Simulation summary

PBEsol gives zinc-blende InSb [F-43m] (+1% uniaxial strain along [110]) (remark: without LO-TO splitting) a top optical phonon of 173 cm-1. Experiment gives unstrained InSb (zincblende, F-43m) a highest zone-centre phonon of 179.6 cm⁻¹ (300 K, polarized micro-Raman).

r²SCAN predicts that LiTiRhPb [F-43m] (-0.5% [001] uniaxial strain) (remark: without LO-TO splitting) has a top optical phonon of 381 cm-1.

rVV10 predicts that 3R-InSe ([1-100], [0001] shear strain component = +3%) (remark: without LO-TO splitting) has a top optical phonon of 211 cm-1. In experiments on unstrained InSe (gamma (layered), R3m), the highest zone-centre phonon is 227 cm⁻¹ (Raman).

PBEsol gives ScPd4InGa2 [P4/mmm] (remark: without LO-TO splitting) a top optical phonon of 250 cm-1.

r²SCAN predicts that Hg4SiGe3Te4 [P3m1] ((0001) biaxial strain, ε = -2.25%) (remark: without LO-TO splitting) has a top optical phonon of 233 cm-1.

PBEsol gives Ti2AgZnGa2 [P-6m2] (at 12 GPa) (remark: without LO-TO splitting) a top optical phonon of 285 cm-1.

HSE06+D3(BJ) gives 1T-NbTe2 (+2.25% axial strain along [11-20] at fixed cross-section) (remark: without LO-TO splitting) a top optical phonon of 278 cm-1. As measured, unstrained NbTe2 (monoclinic distorted 1T, C2/m) has a highest zone-centre phonon of 254.1 cm⁻¹ (Raman spectroscopy).

PBEsol gives Hf2C [R-3m] (remark: without LO-TO splitting) a top optical phonon of 609 cm-1.

PBEsol gives Li4SrSb2 [R-3m] (+1.5% shear strain between [1-100] and [0001]) (remark: without LO-TO splitting) a top optical phonon of 393 cm-1.

WC predicts that Cs2PtF4Cl2 [I4/mmm] (remark: without LO-TO splitting) has a top optical phonon of 554 cm-1.

Stillinger-Weber (force field) predicts that HgZn4SeTe4 [Cm] ((001) biaxial strain, ε = -0.75%) (remark: without LO-TO splitting) has a top optical phonon of 306 cm-1.

SevenNet-l3i5 (machine-learned potential) gives AuNiS2 [R-3m] (remark: without LO-TO splitting) a top optical phonon of 410 cm-1.

r²SCAN predicts that CdIn2PbCl6 [R3] (remark: without LO-TO splitting) has a top optical phonon of 263 cm-1.

HSE06 gives PbBi2SnO6 [R3] (remark: without LO-TO splitting) a top optical phonon of 592 cm-1.

PET-OMat-S (machine-learned potential) gives PbZn3Se2Te2 [R3m] (remark: without LO-TO splitting) a top optical phonon of 188 cm-1.

CHGNet 0.3.0 (machine-learned potential) predicts that TiO2 [Fd-3m] (remark: without LO-TO splitting) has a top optical phonon of 627 cm-1. In experiments on TiO2 (rutile, P42/mnm), the highest zone-centre phonon is 826 cm⁻¹ (B2g, highest Raman-active mode).

PET-OMat-S (machine-learned potential) predicts that HfVSi2O7 [C2] (at 1.5 GPa) (remark: without LO-TO splitting) has a top optical phonon of 1156 cm-1.

optB88-vdW predicts that Sn3SeS5 [R3] (remark: without LO-TO splitting) has a top optical phonon of 304 cm-1.

r²SCAN gives CsCuS [Cmcm] (+1.2% [010] uniaxial strain) (remark: without LO-TO splitting) a top optical phonon of 420 cm-1.

HSE06 predicts that Ni2AuCd [P4/mmm] (+1% [100] uniaxial strain) (remark: without LO-TO splitting) has a top optical phonon of 216 cm-1.

PBEsol gives W4RhAl5 [P4/m] (remark: without LO-TO splitting) a top optical phonon of 397 cm-1.

PET-OMat-S (machine-learned potential) gives Rh3Ni [P-6m2] (remark: not the ground state; without LO-TO splitting) a top optical phonon of 253 cm-1.

r2SCAN+D3(BJ)-ATM predicts that Na2AlGaSe4 [I-42m] (remark: without LO-TO splitting) has a top optical phonon of 379 cm-1.

PBEsol gives YAu [Cmcm] (remark: without LO-TO splitting) a top optical phonon of 158 cm-1.

PBEsol predicts that Y3InN [Pm-3m] (in the unit cell of Sc3InN) (remark: without LO-TO splitting) has a top optical phonon of 603 cm-1.

LDA predicts that HfCu2 [P6/mmm] (remark: without LO-TO splitting) has a top optical phonon of 251 cm-1.

PBEsol predicts that CdHgO2 [R-3m] (remark: without LO-TO splitting) has a top optical phonon of 634 cm-1.

r2SCAN+rVV10 gives h-BN [P63/mmc] (+3% shear strain between [11-20] and [1-100]) (remark: without LO-TO splitting) a top optical phonon of 1390 cm-1. In experiments on unstrained BN (hexagonal, AA' stacking, P63/mmc), the highest zone-centre phonon is 1366 cm⁻¹ (Raman spectroscopy).

MACE-MPA-0 (machine-learned potential) gives RbLiMgO2 [C2/m] (remark: without LO-TO splitting) a top optical phonon of 569 cm-1.

PBEsol predicts that Ca4N2ClI [P-6m2] (at 8 GPa) (remark: without LO-TO splitting) has a top optical phonon of 534 cm-1.

HSE06+D3(BJ) gives PtSSe [C2/m] ((100) biaxial strain, ε = +1.2%) (remark: without LO-TO splitting) a top optical phonon of 353 cm-1.

rev-vdW-DF2 gives δ-AuSn [P63/mmc] (+0.5% uniaxial strain along [0001]) (remark: without LO-TO splitting) a top optical phonon of 149 cm-1.